First-principles data

Formula & Space group & Case & Functional & Remark & Result & experimental value \\
\hline
CuPt-ordered Ga$_{0.5}$Al$_{0.5}$As & - & at 2 gigapascals & PET-OMAD-S (machine-learned potential) & - & volume per atom 22.2 Å3/atom & - \\
Cu$_{2}$SnSSe$_{2}$ & Cmc2$_{1}$ & - & DFT (r2SCAN) & - & formation energy -0.35 eV atom⁻¹ & - \\
MgYCuGa & F-43m & - & PET-MAD-S 1.6 (machine-learned potential) & - & lowest ω$_{opt}$(Γ) (< 0 if imaginary) 81.21 cm^-1 & - \\
CaMnF6 & R-3m & - & QSGW & - & theoretical bandgap energy 8.45 eV & - \\
Mo$_{2}$RuNi & Pmm2 & - & hybrid DFT (HSE06) & - & theoretical bandgap energy 0.00 eV & - \\
Ag3CuIn2 & Pm & - & PET-OMat-S (machine-learned potential) & - & bulk modulus K 77 GPa & - \\
ordered LiCdBr$_{0.5}$Cl$_{2.5}$ & P1 & - & DFT-PBEsol & - & ε(0) 10.7 & - \\
Ba$_{5}$P$_{4}$ & Cmce & +1.5% (001) biaxial strain & vdW-DF2 & - & volume per atom 35.8 Å3/atom & unstrained Ba5P4 (Pnma): volume 32.10 Å³/atom (diffraction) \\
Ag$_{2}$AlBTe$_{4}$ & I$\bar{4}$ & - & DFT-PBEsol & - & maximum phonon frequency at Γ (simulation cell) 492.7 cm^-1 & - \\
Mo$_{3}$ZrSe$_{8}$ & P$\bar{3}$m1 & - & DFT (LDA) & - & density of states N(E) averaged over approximately E$_{F}$ ± 0.4 eV 0.584 states/eV per atom & - \\
Na4Be4AsP3 & I4mm & at 9 GPa & r2SCAN+D4 & without LO-TO splitting & highest Γ-point phonon frequency 643 cm^-1 & - \\
In$_{7}$P$_{3}$As$_{4}$ & R3m & - & DFT-PBEsol & - & volume per atom 27.0 Å3/atom & - \\